- tetragonal IrTaBa<sub>2</sub>O<sub>6</sub> [P4/mmm, No. 123]: MACE-MPA-0 (machine-learned potential) formation energy -2.4 eV per atom
- hexagonal ordered Ta<sub>0.5</sub>Nb<sub>0.5</sub>C [P-6m2, No. 187]: LDA electronic density of states near the Fermi level (within about 0.2 eV) 0.438 states/eV per atom, mean Fermi speed 6.049 10⁵ m/s
- hexagonal HfP [P6<sub>3</sub>/mmc, No. 194]: SCAN calculated energy gap 0.0 eV
- rhombohedral ordered Ge<sub>0.75</sub>Si<sub>0.25</sub>O<sub>2</sub> [R-3, No. 148], (0001) biaxial strain, ε = -1.2%: SevenNet-l3i5 (machine-learned potential) energy difference ΔE with respect to the unstrained lattice 4.182 meV atom⁻¹, average in-plane stress (tensile positive) -6.603 GPa
- rutile TiO2 [P42/mnm], +2% uniaxial strain along [001]: GFN1-xTB (tight binding) energy difference ΔE with respect to the unstrained lattice 2.727 meV atom⁻¹, stress along the uniaxial loading direction (positive for tension) 4.583 GPa
- tetragonal ordered PbHf<sub>0.5</sub>Ti<sub>0.5</sub>O<sub>3</sub> [P4mm, No. 99], (001) biaxial strain, ε<sub>∥</sub> = +2%, ε<sub>⊥</sub> = 0: PBE calculated energy gap 2.4 eV
- rhombohedral ordered Mg<sub>0.25</sub>Zn<sub>0.75</sub>S<sub>0.75</sub>Se<sub>0.25</sub> [R3m, No. 160], uniaxial strain ∥ [1-100]: +1.5%, transverse dimensions constant: PBEsol ⟨d<sub>NN</sub>⟩ 2.361 Å, minimum first-shell coordination distance d<sub>min</sub> of Se 2.421 Å, longest Se bond length in the first coordination shell 2.446 Å
- orthorhombic ordered AlP<sub>0.6</sub>As<sub>0.4</sub> [Imm2, No. 44]: PBEsol longitudinal sound velocity v<sub>l</sub> (polycrystalline) 6.867 km s⁻¹, shear sound speed (polycrystalline) 3.837 km s⁻¹, Debye temperature derived from elastic moduli 458.2 K
- rocksalt AlSb [Fm-3m, No. 225]: optB88-vdW V/N 25 Å³ per atom; vs expt.: AlSb (F-43m): volume = 28.86 Å³/atom (diffraction)
- orthorhombic AlGaInSb<sub>3</sub> [Imm2, No. 44]: PET-OMat-S (machine-learned potential) V/N 32 Å³ per atom
- matlockite-type SrFBr, [001]–[110] shear strain: +5.4%: MACE-MPA-0 (machine-learned potential) (remark: doubtful: it relaxed to a cell whose proportions differ from the given one's by over 8%) energy difference ΔE with respect to the unstrained lattice 4.428 meV atom⁻¹, shear component of the stress tensor 1.148 GPa
- fcc Cu: PBE electronic density of states near the Fermi level (within about 0.2 eV) 0.304 states/eV per atom, mean Fermi speed 10.89 10⁵ m/s, G<sub>VRH</sub> 50.63 GPa, Hill-averaged Young's modulus 135.7 GPa, elastic modulus C<sub>11</sub> 176.6 GPa, elastic modulus C<sub>44</sub> 78.79 GPa; vs expt.: shear modulus = 46.4 GPa (fcc), Young's modulus = 125 GPa (fcc, 298 K), C11 = 169 GPa (fcc), C44 = 75.4 GPa (single crystal, 298 K, adiabatic)